Ag3AsS3 in R3c, +3% uniaxial strain along [0001]
functional: DFT-PBEsol
conduction-band effective mass: 0.46 m0

wurtzite AlSb in P63mc, started as Cmc21
functional: SevenNet-0 (machine-learned potential)
volume per atom: 30.3 Å³/atom
measured: AlSb (F-43m): volume = 28.86 Å³/atom (diffraction)

zinc-blende gallium monophosphide in F4̄3m, #216
functional: DFT-PBE
bulk modulus B_0: 76 GPa
measured: bulk modulus = 88.8 GPa (single crystal, 300 K, from single-crystal elastic constants)

ordered Hf₀.₅Zr₀.₅NbO₄ in I4̄, #82
functional: SevenNet-0 (machine-learned potential)
E_form: -2.86 eV per atom